[r²SCAN+U+rVV10] HoVO3 (space group Pnma, No. 62) (remark: 4f moments left out): max. atomic moment = 1.46 μ_B, magnetization = 0.00 T, energy of the lowest non-ferromagnetic order relative to the ferromagnetic state = -28 meV per magnetic atom; vs lab value: ordered moment = 3 μB (distorted perovskite, for Ho, 4.2 K, neutron diffraction)
[RPBE] HfMn3(10-10) slab (space group P3m1, No. 156): RPBE molecular adsorption energy of N2 = -1.89 eV
[r2SCAN] YbRe3O12 (space group P63/m, No. 176): volume per atom = 16 Å³/atom; vs lab value: volume = 16.42 Å³/atom (diffraction)
[the RPA on formation and cohesion (on r²SCAN's orbitals)] Pt2Mo-type MoNi2: compound formation energy from RPA total energies = -0.03 eV per atom, atomisation energy per atom within the random phase approximation (RPA) = 4.98 eV per atom
[r²SCAN+rVV10] La2Ga4O9 (space group Pbam): ΔHf = -2.6 eV per atom
[r²SCAN+rVV10] U8CuSb8Te7 (space group I4mm): ΔHf = -0.8 eV per atom
[r²SCAN+rVV10] Y2MgSe4 (space group Fd-3m): calculated density = 4.42 g/cm^3, decomposition energy (negative if stable) = 7 meV/atom, cohesive energy = 5.02 eV per atom
[r²SCAN+rVV10] Y3AsTe2 (space group I4/mmm, No. 139): calculated density = 6.00 g/cm^3, decomposition energy (negative if stable) = 41 meV/atom, cohesive energy = 5.19 eV per atom, density of states at the Fermi level = 0.33 per eV per atom